Computed values

YInF6 [Imma] | PBE | ρ 2.72 g/cm³ | formation energy with respect to competing phases 16 meV atom⁻¹ | cohesive energy 4.97 eV per atom
Nd4N2S3 [Pnnm, orthorhombic] | PBE (remark: 4f levels left out) | calculated bandgap 1.0 eV
TaAgNa2Te4 [P-42m, tetragonal] | HSE06 | calculated smallest direct gap 2.38 eV
Bi3O3ClF2 [P4/nmm, tetragonal] | PBE | ρ 7.98 g/cm³ | cohesive energy 3.89 eV per atom
Ga3RuTm [Pm-3m, cubic] | r2SCAN | mean atomic volume 17 Å^3/atom; vs observed: volume = 17.09 Å³/atom (diffraction)
FeZnF5 [C2/c, monoclinic] | r2SCAN+U+rVV10 | calculated bandgap 3.3 eV
Tl3SbSe3 [R3m] | r2SCAN+rVV10 | mean atomic volume 30 Å^3/atom
Zr3Rh2IrSn3 [P-62c] | r2SCAN | magnetic moment per atom 0.0 Bohr magnetons per atom